DFT results

Ca$_3$In (Fm$\bar{3}$m)
functional: r²SCAN
average volume per atom: 32.5 Å³/atom

MnNi$_2$Pt (I4/mmm)
functional: r²SCAN
average volume per atom: 12.6 Å³/atom

KNO3 (R3m)
functional: PBE
average volume per atom: 16.7 Å³/atom
observed: volume 15.04 Å³/atom (123 K, diffraction)

Sr$_2$Cu$_3$O$_2$(BO$_3$)$_2$ (C2/m)
functional: PBE
average volume per atom: 14.4 Å³/atom

K$_3$Na$_3$Lu$_8$O$_{15}$ (C2/m)
functional: r2SCANh
average volume per atom: 14.2 Å³/atom

LaMn$_2$B$_6$ (Immm)
functional: r²SCAN
average volume per atom: 9.7 Å³/atom

LiEu$_4$InN$_2$ (P$\bar{6}$m2)
functional: r²SCAN
average volume per atom: 24.7 Å³/atom

HfTaNbO7 (P1)
functional: r2SCAN+rVV10
average volume per atom: 10.1 Å³/atom

LiBa$_5$Nb$_4$O$_{15}$ (R$\bar{3}$m)
functional: r²SCAN
average volume per atom: 13.9 Å³/atom
observed: volume 13.86 Å³/atom (298 K, diffraction)

Sc$_2$HfO$_5$ (Cmcm)
functional: PBE
average volume per atom: 13.7 Å³/atom

Ta$_3$I$_7$ (Pa$\bar{3}$), nonmagnetic calculation
functional: rev-vdW-DF2
average volume per atom: 34.6 Å³/atom
observed: Ta3I7 (Cmce): volume 34.08 Å³/atom (diffraction)

Mn$_3$Fe$_2$Ga (I4$_1$md)
functional: r²SCAN
average volume per atom: 13.4 Å³/atom

LiCrV$_2$O$_4$ (C2/c)
functional: r2SCAN+U
average volume per atom: 9.3 Å³/atom

KTeF$_5$ (Pbcm)
functional: r²SCAN
average volume per atom: 17.3 Å³/atom
observed: volume 17.39 Å³/atom (diffraction)

Ti2ZnB2 (titanium zinc boride) (Pmmm)
functional: r²SCAN
average volume per atom: 11.2 Å³/atom

Hf2PS2 (P63/mmc)
functional: r2SCAN+rVV10
average volume per atom: 20.7 Å³/atom